First-principles data

Al4 Ge1 O8 (space group C2/m) was studied in MACE-MPA-0+D3(BJ) (machine-learned potential), where its V/N equals 10.0 Å³/atom.

strontium calcium scandium oxide (SrCaSc₄O₈) (space group F4̄3m) was studied in MACE-MPA-0 (machine-learned potential), where its V/N equals 14.1 Å³/atom.

Within BEEF-vdW, thallium lead sulfide (Tl₂Pb₂S₃) (space group C2/m) (+1% biaxial strain in the (001) plane) is found to have a V/N of 32.1 Å³/atom.

potassium lanthanum selenide (KLaSe₂) (space group P3̄m1) was studied in PET-OMAD-S (machine-learned potential), where its V/N equals 31.9 Å³/atom.

Hf6N2O (space group P-31m) (at 7.5 GPa) was studied in AM05, where its V/N equals 14.3 Å³/atom.

ZrTaVSi6 (space group P2) was studied in r2SCAN, where its V/N equals 14.5 Å³/atom.

Within HSE06, strontium iridium oxide (SrIrO₃) (space group Imma) is found to have a V/N of 12.1 Å³/atom.

wurtzite beryllium sulphide (at 3 GPa) was studied in HSEsol, where its V/N equals 13.7 Å³/atom.

Within PET-MAD-S 1.6 (machine-learned potential), magnesium cadmium oxide (Mg₂CdO₃) (space group P3̄m1) is found to have a V/N of 10.5 Å³/atom.

Fe₂Pd₂Al intermetallic (space group R3̄m) was studied in r2SCAN+rVV10, where its V/N equals 13.5 Å³/atom.

FeIr₅ intermetallic (space group Cmmm) (+2.4% uniaxial strain along [100]) was studied in PBEsol, where its V/N equals 13.7 Å³/atom.

Within r2SCAN, calcium pyrovanadate (space group C2/m) is found to have a V/N of 14.8 Å³/atom.

Rb2Mg2H4ClF (space group I4/mmm) was studied in PBEsol, where its V/N equals 15.8 Å³/atom.

Within r2SCAN+D3(BJ)-ATM, tantalum titanium molybdenum phosphide (TaTi₂MoP₄) (space group Pmm2) is found to have a V/N of 15.1 Å³/atom.

In experiments on unstrained Nb3Au (Pm-3n), the volume is 17.66 Å³/atom (diffraction). A15 Nb₃Au (+3% biaxial strain in the (111) plane) was studied in r2SCAN, where its V/N equals 18.1 Å³/atom.

Zr4Se7S (space group Cm) was studied in HSE06+D3(BJ), where its V/N equals 23.9 Å³/atom.

As1 In2 Sb1 (space group P3m1) was studied in PBEsol, where its V/N equals 31.4 Å³/atom.

Within r2SCAN+SOC, YScPdCu intermetallic (space group Amm2) is found to have a V/N of 20.1 Å³/atom.

As1 Ca2 P1 S6 (space group R3) was studied in rev-vdW-DF2, where its V/N equals 24.0 Å³/atom.

Within r2SCAN+rVV10, As2S2Te (space group R3m) is found to have a V/N of 22.7 Å³/atom.

BaHgSbH (space group P4/nmm) was studied in PET-MAD-S 1.6 (machine-learned potential), where its V/N equals 25.0 Å³/atom.

Within r2SCAN+rVV10, Zr₄PtNi intermetallic (space group P4/mmm) is found to have a V/N of 19.1 Å³/atom.

calcium thorium sulfide (Ca₂ThS₄) (space group Cmmm) was studied in LDA, where its V/N equals 25.7 Å³/atom.

copper aluminum tin selenide (CuAlSnSe₄) (space group I4̄) was studied in PBEsol, where its V/N equals 24.3 Å³/atom.

Within PET-OMAD-S (machine-learned potential), nickel palladium silicide (NiPd₃Si₈) (space group Pm3̄m) is found to have a V/N of 15.2 Å³/atom.

rubidium lead thallium bromide (RbPbTlBr₆) (space group P312) was studied in PET-OMAD-S (machine-learned potential), where its V/N equals 39.2 Å³/atom.

Sc2BiAsO6 (space group R3m) was studied in optB88-vdW, where its V/N equals 14.8 Å³/atom.

In the lab, K2S (Fm-3m) shows a volume of 33.65 Å³/atom (diffraction). Within HSE06, K2S (space group P42/mnm) is found to have a V/N of 41.0 Å³/atom.

Pt4PdAu (space group P2/m) was studied in PBEsol, where its V/N equals 15.2 Å³/atom.

MgScPt intermetallic (space group Cmcm) was studied in HSE06, where its V/N equals 18.7 Å³/atom.

Mg2 Pb1 S2 Se2 Sn1 (space group Cm) (-1% uniaxial strain along [001]) was studied in r2SCAN+rVV10+SOC, where its V/N equals 22.7 Å³/atom.

cobalt manganese chromium selenide (CoMnCr₄Se₈) (space group F4̄3m) was studied in HSE06 (remark: not the ground state), where its V/N equals 21.4 Å³/atom.